Calculated properties

cubic double perovskite Ba<sub>2</sub>CaMoO<sub>6</sub>, temperature: 600, bands: hse06, doping: 21
functional: Boltzmann transport at a constant relaxation time (r²SCAN's bands fitted to HSE06's, with spin-orbit coupling)
Seebeck coefficient at 600 K and an electron concentration of 10²¹ cm⁻³ in the constant relaxation time approximation: -122 μV/K
electron transport effective mass at 600 K and a carrier density of 10²¹ cm⁻³: 1.07 m0
electron complexity factor at 600 K and n = 10²¹ cm⁻³: 3.2
n-type PF_max (600 K, τ = 10 fs): 39.7 μW/(cm K²)
(S²σ)_max for electron doping along the highest-PF axis (CRTA, τ = 10 fs, T = 600 K): 39.7 μW/(cm K²)
thermoelectric power factor (PF) anisotropy ratio, best/worst axis, with electron doping optimized for the best axis (T = 600 K): 1.0

ThPdSn (space group P-62m)
functional: r2SCAN
average volume per atom: 24 Å³ per atom

Cs<sub>3</sub>Ge<sub>3</sub>BrCl<sub>8</sub> (space group Pmn2<sub>1</sub>)
functional: r²SCAN+rVV10
formation energy from the elements: -1.6 eV per atom

LiPaO<sub>3</sub> (space group R3c)
functional: HSE06
computed lowest direct bandgap: 5.27 eV

K<sub>2</sub>OSeCl<sub>4</sub> (space group P4mm)
functional: r2SCAN
average volume per atom: 28 Å³ per atom

SrSn2 (space group R-3m)
functional: isotropic Eliashberg theory in PBEsol
superconducting T<sub>c</sub> within the isotropic approximation to Eliashberg theory: 0.0 K

zincblende BN
functional: a fit to the RPA's screening (on r²SCAN's bands)
inverse screening length: 1.65 Å⁻¹

LuZrF<sub>7</sub> (space group P2<sub>1</sub>)
functional: r2SCAN
ρ<sub>calc</sub>: 4.92 g/cc
decomposition energy ΔE<sub>d</sub> (compound minus competing phases): 18 meV/atom
cohesive energy E<sub>c</sub>: 5.98 eV per atom

CaLaTc₄Si₄ (space group P4/mmm, #123)
functional: PBEsol, harmonic
minimum PBEsol ω<sub>opt</sub> at Γ (< 0 if imaginary): 88 cm-1
PBEsol maximum zone-center phonon frequency without the nonanalytic term: 396 cm-1
min ω<sub>ph</sub>(q) over cell-doubling q (PBEsol, < 0 if imaginary): 44 cm-1
PBEsol frequency of the most unstable phonon mode (negative, or 0 if no mode is unstable): 0 cm-1
upper edge of the PBEsol phonon spectrum: 396 cm-1
centroid of the PBEsol phonon density of states: 224 cm-1

BaAu<sub>2</sub>Sb<sub>2</sub> (space group P4/nmm)
functional: r2SCAN
average volume per atom: 27 Å³ per atom

SnSeS (space group P-3m1)
functional: HSE06
computed electronic band gap: 1.3 eV
experimental value: SnSeS (alloy, P-3m1): band gap = 1.59 eV (nanostructure, diffuse reflectance)

BaCuInS<sub>3</sub> (space group Cmcm)
functional: r2SCAN
ρ<sub>calc</sub>: 5.13 g/cc
cohesive energy E<sub>c</sub>: 4.07 eV per atom